| Formula | Space group | Theory | Remark | Highest zone-center phonon [cm-1] | measured |
|---|---|---|---|---|---|
| BeZn5S4Te2 | Cm | r²SCAN | without LO-TO splitting | 476 | - |
| CsCl-type CoSi | Pm-3m | LDA | without LO-TO splitting | 283 | CoSi (P213): highest zone-centre phonon 420 cm⁻¹ (single crystal, infrared reflectivity) |